| Crystal | Space group | System | Functional | Remark | Result | experiment |
|---|---|---|---|---|---|---|
| tetragonal In5P2As3 | I-4m2, no. 119 | - | hybrid DFT (HSE06) | - | theoretical smallest direct gap 0.739 eV | In5P2As3 (alloy, F-43m): band gap 0.79 eV (film, 77 K, photoluminescence) |
| chalcopyrite ZnSnAs2 | I-42d, no. 122 | +0.75% biaxial strain in the (001) plane | HSEsol | - | theoretical band gap 0.51 eV | unstrained ZnSnAs2 (I-42d): band gap 0.7 eV (polycrystal, thermal gap from Arrhenius slope of high-temperature conductivity) |
| tetragonal Ag4CuAuBi2Te8 | I-4m2, no. 119 | - | DFT (r2SCAN) | - | density 7.621 g/cm³; mean distance to the nearest neighbour 2.808 Å; lattice constant a 8.736 Å; lattice constant c 12.17 Å; mean distance from the Bi site to its 4 nearest neighbours 3.025 Å | - |
| TlInO2 | Ima2 | - | HSE06+BSE | - | binding energy of the lowest direct exciton 0.418 eV | - |
| rhombohedral HgGaN3O6 | R3, no. 146 | - | hybrid DFT (HSE06) | - | volume 15.2 Å³/atom | - |
| tetragonal MnCu4Hg5 | P4/mmm, no. 123 | - | r²SCAN+SOC | - | theoretical band gap 0.00 eV | - |
| monoclinic Zr5NbC5 | C2/m, no. 12 | - | DFT-PBEsol | - | volume 13.5 Å³/atom | - |
| Ti2CoPd2Si4 | P-3m1 | +0.8% uniaxial strain along [11-20] | v2-sregTM | - | density of states within about 0.2 eV of the Fermi level 0.601 states/eV per atom | - |
| ZrMoNi2Si4 | P4mm | - | revTPSS | - | density of states within about 0.2 eV of the Fermi level 0.723 states/eV per atom | - |
| Pb2CdSn2S5 | R-3m | - | DFT-PBEsol | - | formation energy -0.51 eV/atom | - |
| Pb3HgZnS5 | R3m | - | DFT (LDA) | doubtful: it includes the strain energy of another functional's geometry | formation energy -0.46 eV/atom | - |
| Ba2ZnB2O6 | R-3m | - | WC | doubtful: it includes the strain energy of another functional's geometry | formation energy -2.54 eV/atom | - |
| orthorhombic MgCd2Zn2O5 | C222_1, no. 20 | - | MACE-MPA-0 (machine-learned potential) | - | volume 14.1 Å³/atom | - |
| cubic TiCoCuNi | F-43m, no. 216 | - | DFT-PBEsol | - | volume 11.7 Å³/atom | - |
| TaRu2 | P6422 | at 6 GPa | TPSS | - | density of states within about 0.2 eV of the Fermi level 1.181 states/eV per atom | - |
| Mo4NbN4 | I4/m | - | DFT (r2SCAN) | - | density of states within about 0.2 eV of the Fermi level 0.302 states/eV per atom | - |
| trigonal Bi3RuFe2O9 | P-3m1, no. 164 | - | DFT-PBEsol | - | net magnetic moment 0.48 μB/atom | - |
| trigonal SrCa3Cu4 | P3m1, no. 156 | +2% uniaxial strain along [1-100] | PET-OMAD-S (machine-learned potential) | - | volume 27.0 Å³/atom | - |
| monoclinic C4S6 | P2_1/c, no. 14 | - | r²SCAN+D3(BJ) | - | formation energy 0.20 eV/atom | - |
| Ti5TaFe6 | Immm | - | SevenNet-l3i5 (machine-learned potential) | - | formation energy -0.43 eV/atom | - |
| trigonal V2C | P-3m1, no. 164 | - | AM05 | - | lowest optical phonon at the zone centre (negative if imaginary) 231.4 cm⁻¹ | - |
| monoclinic In2Ga3P5 | Cm, no. 8 | +2.4% uniaxial strain along [010] | DFT (r2SCAN) | - | volume 22.6 Å³/atom | - |
| monoclinic Ag3HfF7 | Cm, no. 8 | - | hybrid DFT (HSE06) | - | theoretical band gap 3.35 eV | - |
| full-Heusler TiFe2Ge | Fm-3m | - | DFT-PBEsol | - | longitudinal speed of sound in a polycrystal 7.114 km/s; transverse speed of sound in a polycrystal 4.076 km/s; elastic Debye temperature 594.7 K | - |